Computed values

Mn2PtNi5 (P4/mmm), -2% uniaxial strain along [100] by GGA-PBEsol -> volume per atom 11.4 Å³ per atom
Cu2H2OS (Pm), -1.6% biaxial strain in the (001) plane by GGA-PBE -> volume per atom 11.8 Å³ per atom
MnTe (manganese telluride) (P6_3/mmc) by DFT-LDA -> volume per atom 21.5 Å³ per atom [experiment: MnTe (Fm-3m): volume 26.73 Å³/atom (diffraction)]
EuRuGe2 (Pnma) by PBE+U -> volume per atom 20.9 Å³ per atom